kröhnkite (Na2Cu(SO4)2·2H2O): calculated and measured properties

Volume
- experiment: 10.13 Å³/atom (diffraction)
- calculated, r2SCAN+U: 10.01 Å³/atom
- calculated, r2SCAN: 10.03 Å³/atom

Density
- experiment: 2.92 g/cm³ (kroehnkite)
- experiment: 2.9 g/cm³ (kroehnkite)
- experiment: 2.913 g/cm³ (kröhnkite)
- calculated, r2SCAN+U: 2.95 g/cm³
- calculated, r2SCAN: 2.94 g/cm³